Computed values

Within PBEsol, harmonic, cubic Br3InY3 (Pm-3m) (element: Y) is found to have a minimum PBEsol ω_opt at Γ (< 0 if imaginary) of 51 1/cm, a highest Γ-point phonon frequency without LO-TO splitting (PBEsol) of 208 1/cm, a lowest cell-doubling zone-boundary phonon frequency from PBEsol (imaginary frequencies given as negative) of 38 1/cm, a PBEsol frequency of the most unstable phonon mode (negative, or 0 if no mode is unstable) of 0 1/cm, a highest phonon frequency calculated with PBEsol of 217 1/cm and an average phonon wavenumber in GGA-PBEsol of 115 1/cm.

Within PBEsol, harmonic, tetragonal Ge2PaPd2 (I4/mmm) (element: Ge) is found to have a minimum PBEsol ω_opt at Γ (< 0 if imaginary) of 70 1/cm, a highest Γ-point phonon frequency without LO-TO splitting (PBEsol) of 294 1/cm, a lowest cell-doubling zone-boundary phonon frequency from PBEsol (imaginary frequencies given as negative) of 39 1/cm, a PBEsol frequency of the most unstable phonon mode (negative, or 0 if no mode is unstable) of 0 1/cm, a highest phonon frequency calculated with PBEsol of 294 1/cm and an average phonon wavenumber in GGA-PBEsol of 139 1/cm.

Within PBEsol, harmonic, rhombohedral AlGe2LiRh4 (R-3m) is found to have a minimum PBEsol ω_opt at Γ (< 0 if imaginary) of 121 1/cm, a highest Γ-point phonon frequency without LO-TO splitting (PBEsol) of 432 1/cm, a lowest cell-doubling zone-boundary phonon frequency from PBEsol (imaginary frequencies given as negative) of 63 1/cm, a PBEsol frequency of the most unstable phonon mode (negative, or 0 if no mode is unstable) of 0 1/cm, a highest phonon frequency calculated with PBEsol of 436 1/cm and an average phonon wavenumber in GGA-PBEsol of 214 1/cm.

Within PBEsol, harmonic, orthorhombic C4O7Ti2 (Cmmm) is found to have a minimum PBEsol ω_opt at Γ (< 0 if imaginary) of 90 1/cm, a highest Γ-point phonon frequency without LO-TO splitting (PBEsol) of 1798 1/cm, a lowest cell-doubling zone-boundary phonon frequency from PBEsol (imaginary frequencies given as negative) of 20 1/cm, a PBEsol frequency of the most unstable phonon mode (negative, or 0 if no mode is unstable) of 0 1/cm, a highest phonon frequency calculated with PBEsol of 1798 1/cm and an average phonon wavenumber in GGA-PBEsol of 566 1/cm.

orthorhombic B2NiW (Pnma) (element: Ni) was studied in PBEsol, harmonic, where its minimum PBEsol ω_opt at Γ (< 0 if imaginary) equals 110 1/cm, its highest Γ-point phonon frequency without LO-TO splitting (PBEsol) equals 816 1/cm, its lowest cell-doubling zone-boundary phonon frequency from PBEsol (imaginary frequencies given as negative) equals 64 1/cm, its PBEsol frequency of the most unstable phonon mode (negative, or 0 if no mode is unstable) equals 0 1/cm, its highest phonon frequency calculated with PBEsol equals 832 1/cm and its average phonon wavenumber in GGA-PBEsol equals 400 1/cm.

In experiments on NaInS2 (rhombohedral layered, R-3m), the highest zone-centre phonon is 293 cm⁻¹ (film, 300 K, Raman). NaInS2 (R-3m) was studied in PBEsol, harmonic, where its minimum PBEsol ω_opt at Γ (< 0 if imaginary) equals 122 1/cm, its highest Γ-point phonon frequency without LO-TO splitting (PBEsol) equals 283 1/cm, its lowest cell-doubling zone-boundary phonon frequency from PBEsol (imaginary frequencies given as negative) equals 45 1/cm, its PBEsol frequency of the most unstable phonon mode (negative, or 0 if no mode is unstable) equals 0 1/cm, its highest phonon frequency calculated with PBEsol equals 307 1/cm and its average phonon wavenumber in GGA-PBEsol equals 174 1/cm.

orthorhombic Ac2CsCuS4 (Cmcm) (element: Cu) was studied in PBEsol, harmonic, where its minimum PBEsol ω_opt at Γ (< 0 if imaginary) equals 35 1/cm, its highest Γ-point phonon frequency without LO-TO splitting (PBEsol) equals 319 1/cm, its lowest cell-doubling zone-boundary phonon frequency from PBEsol (imaginary frequencies given as negative) equals 21 1/cm, its PBEsol frequency of the most unstable phonon mode (negative, or 0 if no mode is unstable) equals 0 1/cm, its highest phonon frequency calculated with PBEsol equals 327 1/cm and its average phonon wavenumber in GGA-PBEsol equals 145 1/cm.

Within PBEsol, harmonic, monoclinic lithium azide (C2/m) is found to have a minimum PBEsol ω_opt at Γ (< 0 if imaginary) of 122 1/cm, a highest Γ-point phonon frequency without LO-TO splitting (PBEsol) of 2117 1/cm, a lowest cell-doubling zone-boundary phonon frequency from PBEsol (imaginary frequencies given as negative) of 74 1/cm, a PBEsol frequency of the most unstable phonon mode (negative, or 0 if no mode is unstable) of 0 1/cm, a highest phonon frequency calculated with PBEsol of 2117 1/cm and an average phonon wavenumber in GGA-PBEsol of 471 1/cm.

Within PBEsol, harmonic, tetragonal Ge2Hf2Mo (P4/mbm) (element: Ge) is found to have a minimum PBEsol ω_opt at Γ (< 0 if imaginary) of 56 1/cm, a highest Γ-point phonon frequency without LO-TO splitting (PBEsol) of 286 1/cm, a lowest cell-doubling zone-boundary phonon frequency from PBEsol (imaginary frequencies given as negative) of 60 1/cm, a PBEsol frequency of the most unstable phonon mode (negative, or 0 if no mode is unstable) of 0 1/cm, a highest phonon frequency calculated with PBEsol of 295 1/cm and an average phonon wavenumber in GGA-PBEsol of 173 1/cm.

LaB2N3 (Cm) was studied in PBEsol, harmonic, where its minimum PBEsol ω_opt at Γ (< 0 if imaginary) equals 204 1/cm, its highest Γ-point phonon frequency without LO-TO splitting (PBEsol) equals 1180 1/cm, its lowest cell-doubling zone-boundary phonon frequency from PBEsol (imaginary frequencies given as negative) equals 50 1/cm, its PBEsol frequency of the most unstable phonon mode (negative, or 0 if no mode is unstable) equals 0 1/cm, its highest phonon frequency calculated with PBEsol equals 1336 1/cm and its average phonon wavenumber in GGA-PBEsol equals 598 1/cm.

When CdGeAs2 (I-42d) is measured, the highest zone-centre phonon is 274 cm⁻¹ (at room temperature, by Raman scattering, on a slice of an ingot). chalcopyrite cadmium germanium arsenide was studied in PBEsol, harmonic, where its minimum PBEsol ω_opt at Γ (< 0 if imaginary) equals 41 1/cm, its highest Γ-point phonon frequency without LO-TO splitting (PBEsol) equals 259 1/cm, its lowest cell-doubling zone-boundary phonon frequency from PBEsol (imaginary frequencies given as negative) equals 37 1/cm, its PBEsol frequency of the most unstable phonon mode (negative, or 0 if no mode is unstable) equals 0 1/cm, its maximum phonon frequency (PBEsol) equals 265 1/cm and its average phonon wavenumber in GGA-PBEsol equals 155 1/cm.

Within PBEsol, harmonic, Li4UO5 (I4/m) is found to have a minimum PBEsol ω_opt at Γ (< 0 if imaginary) of 190 1/cm, a highest Γ-point phonon frequency without LO-TO splitting (PBEsol) of 705 1/cm, a lowest cell-doubling zone-boundary phonon frequency from PBEsol (imaginary frequencies given as negative) of 76 1/cm, a PBEsol frequency of the most unstable phonon mode (negative, or 0 if no mode is unstable) of 0 1/cm, a highest phonon frequency calculated with PBEsol of 753 1/cm and an average phonon wavenumber in GGA-PBEsol of 332 1/cm.

hexagonal AsCaPt (P6_3/mmc) was studied in PBEsol, harmonic, where its minimum PBEsol ω_opt at Γ (< 0 if imaginary) equals 52 1/cm, its highest Γ-point phonon frequency without LO-TO splitting (PBEsol) equals 233 1/cm, its lowest cell-doubling zone-boundary phonon frequency from PBEsol (imaginary frequencies given as negative) equals 36 1/cm, its PBEsol frequency of the most unstable phonon mode (negative, or 0 if no mode is unstable) equals 0 1/cm, its highest phonon frequency calculated with PBEsol equals 253 1/cm and its average phonon wavenumber in GGA-PBEsol equals 133 1/cm.

LuCuSi (P63/mmc) was studied in PBEsol, harmonic, where its minimum PBEsol ω_opt at Γ (< 0 if imaginary) equals -77 1/cm, its highest Γ-point phonon frequency without LO-TO splitting (PBEsol) equals 355 1/cm, its lowest cell-doubling zone-boundary phonon frequency from PBEsol (imaginary frequencies given as negative) equals 19 1/cm, its PBEsol frequency of the most unstable phonon mode (negative, or 0 if no mode is unstable) equals -77 1/cm and its highest phonon frequency calculated with PBEsol equals 370 1/cm.

Within PBEsol, harmonic, cubic AlZn7 (Fm-3m) is found to have a minimum PBEsol ω_opt at Γ (< 0 if imaginary) of 82 1/cm, a highest Γ-point phonon frequency without LO-TO splitting (PBEsol) of 262 1/cm, a lowest cell-doubling zone-boundary phonon frequency from PBEsol (imaginary frequencies given as negative) of 56 1/cm, a PBEsol frequency of the most unstable phonon mode (negative, or 0 if no mode is unstable) of 0 1/cm, a highest phonon frequency calculated with PBEsol of 262 1/cm and an average phonon wavenumber in GGA-PBEsol of 127 1/cm.

Within PBEsol, harmonic, tetragonal IrLiSb (P4/nmm) (element: Sb) is found to have a minimum PBEsol ω_opt at Γ (< 0 if imaginary) of 87 1/cm, a highest Γ-point phonon frequency without LO-TO splitting (PBEsol) of 348 1/cm, a lowest cell-doubling zone-boundary phonon frequency from PBEsol (imaginary frequencies given as negative) of 13 1/cm, a PBEsol frequency of the most unstable phonon mode (negative, or 0 if no mode is unstable) of 0 1/cm, a highest phonon frequency calculated with PBEsol of 348 1/cm and an average phonon wavenumber in GGA-PBEsol of 197 1/cm.

Within PBEsol, harmonic, tetragonal In2ZnZr (P4/mmm) (element: Zr) is found to have a minimum PBEsol ω_opt at Γ (< 0 if imaginary) of 109 1/cm, a highest Γ-point phonon frequency without LO-TO splitting (PBEsol) of 210 1/cm, a lowest cell-doubling zone-boundary phonon frequency from PBEsol (imaginary frequencies given as negative) of 34 1/cm, a PBEsol frequency of the most unstable phonon mode (negative, or 0 if no mode is unstable) of 0 1/cm, a highest phonon frequency calculated with PBEsol of 234 1/cm and an average phonon wavenumber in GGA-PBEsol of 129 1/cm.

Experimentally, ScVO4 (I41/amd) has a highest zone-centre phonon of 914.2 cm⁻¹ (powder, Raman). Within PBEsol, harmonic, zircon-type scandium vanadate (I4_1/amd) is found to have a minimum PBEsol ω_opt at Γ (< 0 if imaginary) of 99 1/cm, a highest Γ-point phonon frequency without LO-TO splitting (PBEsol) of 923 1/cm, a lowest cell-doubling zone-boundary phonon frequency from PBEsol (imaginary frequencies given as negative) of 79 1/cm, a PBEsol frequency of the most unstable phonon mode (negative, or 0 if no mode is unstable) of 0 1/cm, a highest phonon frequency calculated with PBEsol of 969 1/cm and an average phonon wavenumber in GGA-PBEsol of 392 1/cm.

In experiments on LaB6 (Pm-3m), the highest zone-centre phonon is 1256 cm⁻¹ (single crystal, A1g mode, highest of the Raman-active modes, Raman scattering). Within PBEsol, harmonic, cubic lanthanum hexaboride (Pm-3m) (element: La) is found to have a minimum PBEsol ω_opt at Γ (< 0 if imaginary) of 186 1/cm, a highest Γ-point phonon frequency without LO-TO splitting (PBEsol) of 1287 1/cm, a lowest cell-doubling zone-boundary phonon frequency from PBEsol (imaginary frequencies given as negative) of 97 1/cm, a PBEsol frequency of the most unstable phonon mode (negative, or 0 if no mode is unstable) of 0 1/cm, a highest phonon frequency calculated with PBEsol of 1287 1/cm and an average phonon wavenumber in GGA-PBEsol of 602 1/cm.

Within PBEsol, harmonic, tetragonal BCuO2 (I-42d) is found to have a minimum PBEsol ω_opt at Γ (< 0 if imaginary) of 104 1/cm, a highest Γ-point phonon frequency without LO-TO splitting (PBEsol) of 915 1/cm, a lowest cell-doubling zone-boundary phonon frequency from PBEsol (imaginary frequencies given as negative) of 82 1/cm, a PBEsol frequency of the most unstable phonon mode (negative, or 0 if no mode is unstable) of 0 1/cm, a highest phonon frequency calculated with PBEsol of 1040 1/cm and an average phonon wavenumber in GGA-PBEsol of 490 1/cm.

Within PBEsol, harmonic, rutile nickel fluoride (P4_2/mnm) is found to have a minimum PBEsol ω_opt at Γ (< 0 if imaginary) of 69 1/cm, a highest Γ-point phonon frequency without LO-TO splitting (PBEsol) of 490 1/cm, a lowest cell-doubling zone-boundary phonon frequency from PBEsol (imaginary frequencies given as negative) of 95 1/cm, a PBEsol frequency of the most unstable phonon mode (negative, or 0 if no mode is unstable) of 0 1/cm, a highest phonon frequency calculated with PBEsol of 500 1/cm and an average phonon wavenumber in GGA-PBEsol of 282 1/cm.

Within PBEsol, harmonic, rhombohedral Cs3F6La (R-3) is found to have a minimum PBEsol ω_opt at Γ (< 0 if imaginary) of 48 1/cm, a highest Γ-point phonon frequency without LO-TO splitting (PBEsol) of 423 1/cm, a lowest cell-doubling zone-boundary phonon frequency from PBEsol (imaginary frequencies given as negative) of 16 1/cm, a PBEsol frequency of the most unstable phonon mode (negative, or 0 if no mode is unstable) of 0 1/cm, a highest phonon frequency calculated with PBEsol of 423 1/cm and an average phonon wavenumber in GGA-PBEsol of 140 1/cm.

cubic IN9Rb4 (Im-3) was studied in PBEsol, harmonic, where its minimum PBEsol ω_opt at Γ (< 0 if imaginary) equals 46 1/cm, its highest Γ-point phonon frequency without LO-TO splitting (PBEsol) equals 2092 1/cm, its lowest cell-doubling zone-boundary phonon frequency from PBEsol (imaginary frequencies given as negative) equals 38 1/cm, its PBEsol frequency of the most unstable phonon mode (negative, or 0 if no mode is unstable) equals 0 1/cm, its highest phonon frequency calculated with PBEsol equals 2116 1/cm and its average phonon wavenumber in GGA-PBEsol equals 405 1/cm.

rhombohedral lutetium oxyfluoride (R-3m) was studied in PBEsol, harmonic, where its minimum PBEsol ω_opt at Γ (< 0 if imaginary) equals 98 1/cm, its highest Γ-point phonon frequency without LO-TO splitting (PBEsol) equals 488 1/cm, its lowest cell-doubling zone-boundary phonon frequency from PBEsol (imaginary frequencies given as negative) equals 56 1/cm, its PBEsol frequency of the most unstable phonon mode (negative, or 0 if no mode is unstable) equals 0 1/cm, its highest phonon frequency calculated with PBEsol equals 577 1/cm and its average phonon wavenumber in GGA-PBEsol equals 287 1/cm.